Computed values

- Cs₂KO₆Os (P4̄2₁m): r2SCAN (remark: the magnetic order is undecided) max. atomic moment 0.80 μB, magnetization 0.06 T, energy gain of the FM state over the most stable alternative spin configuration 0.0 meV per magnetic atom
- Fe₂O₃ (I4₁/amd): r2SCAN+U max. atomic moment 3.91 μB, magnetization 1.04 T, energy gain of the FM state over the most stable alternative spin configuration -168 meV per magnetic atom; vs expt.: Fe2O3 (R-3c): ordered moment = 4.22 μB (powder, for Fe, neutron diffraction); Fe2O3 (spinel, Fd-3m): saturation magnetisation = 0.524 T (cation-deficient spinel, varies with heat treatment and atmosphere)
- KNiSn2O6 (C2/m): r2SCAN E_f -1.63 eV atom⁻¹
- Lu2Co3Al (R-3m): r2SCAN volumetric mass density 9.75 g/cm³, decomposition energy ΔE_d (compound minus competing phases) 15 meV atom⁻¹, atomization energy per atom 4.71 eV atom⁻¹, D(E_F) 0.67 per eV per atom
- LaP₃Si (P2₁): r2SCAN E_f -0.87 eV atom⁻¹
- CrFeNi₂ (I4/mmm): r2SCAN cell volume per atom 11.4 Å³ per atom
- AsLuO₄ (I4₁/amd): PBE calculated bandgap energy 3.67 eV
- Ca₂O₇S₂ (P1̄): r2SCANh calculated bandgap energy 6.51 eV
- FeKS₂ (I4̄2d): r2SCAN volumetric mass density 2.60 g/cm³, decomposition energy ΔE_d (compound minus competing phases) 58 meV atom⁻¹, atomization energy per atom 3.84 eV atom⁻¹; vs expt.: FeKS2 (C2/c): density = 2.663 g/cm³ (pore-free reference density)
- Fe2P-type Mn2P (P-62m): r2SCAN cell volume per atom 12.2 Å³ per atom; vs expt.: volume = 12.26 Å³/atom (diffraction)
- Ag₂Cl₅Cs₂K (Immm): r2SCAN magnetic moment per atom 0.00 μ_B/atom
- Tl2CrO4 (C2/m): PBE magnetic moment per atom 0.00 μ_B/atom
- Tl₂CO₃·H₂O (C2): r2SCAN magnetic moment per atom 0.00 μ_B/atom
- Mg₂Sb₂Sr (P3̄m1): r2SCAN cell volume per atom 30.4 Å³ per atom; vs expt.: volume = 29.96 Å³/atom (diffraction)
- EuMg (Pm3̄m): PBE bulk modulus K 24 GPa
- Se₃Ta₂ (P2₁/m): r2SCAN calculated bandgap energy 0.00 eV
- Ba₂MoO₅ (Pnma): r2SCAN volumetric mass density 6.12 g/cm³, decomposition energy ΔE_d (compound minus competing phases) -31 meV atom⁻¹, atomization energy per atom 5.81 eV atom⁻¹
- FeLiS₃Sc (P6₃22), transition: Néel: r2SCAN+rVV10 fit to orders, mean field mean-field Néel temperature T_N from energy mapping 356 K
- PdHg (I41/amd): r2SCAN E_f -0.14 eV atom⁻¹; vs expt.: PdHg (P4/mmm): formation enthalpy = -11.3 kcal/mol
- Y4MgH6 (I4/mmm), compare: mixture: BEEF-vdW formation energy calculated with the BEEF-vdW functional -0.547 eV atom⁻¹, BEEF-vdW ensemble standard deviation of the formation energy 0.098 eV atom⁻¹, ensemble spread of the energy of decomposition into competing phases 4 meV atom⁻¹, ensemble probability of stability against decomposition into its competing phases 0.0 %
- O₂SSc₂ (P3̄m1): HSE06 calculated direct band gap 3.93 eV
- pseudo-scheelite CsO₄Re: r2SCAN magnetic moment per atom 0.00 μ_B/atom
- ThNi3Pt2 (P6/mmm): r2SCAN max. atomic moment 0.51 μB, magnetization 0.14 T, absolute spin polarisation at the Fermi level 30 %, energy gain of the FM state over the most stable alternative spin configuration 12 meV per magnetic atom
- EuSO3 (P21/m): r2SCAN+U, with Eu²⁺ and U = 5 eV energy gap E_g including the 4f states at the r2SCAN+U level 2.89 eV